Simulation summary

Calculations on AlGa$_{2}$In$_{2}$As$_{5}$ in Cm with PBE+D3(BJ) yield a calculated energy separation between the highest filled and lowest empty states of 0.000 eV.
With PBE, we obtain for a V$_{S}^{×}$ center (next to 4 Cd) in Cd$_{5}$MgS$_{3}$Te$_{3}$ in Pm (relative to the pure elements, supercell of 24 atoms) a defect formation enthalpy ΔH$_{f}$ of 2.62 eV.
In experiments on SnS2 (P63mc), the band gap is 2.22 eV (4-layer polytype, optical absorption). With HSE06@PBE, we obtain for 4H-SnS2 in P63mc a calculated width of the largest electronic gap close to E$_{F}$ of 1.893 eV and a calculated energy separation between the highest filled and lowest empty states of 1.893 eV.
With PET-OMat-S (machine-learned potential), we obtain for Cs2MgTiBr6 in P-3m1 a ΔH$_{f}$ of -1.65 eV per atom.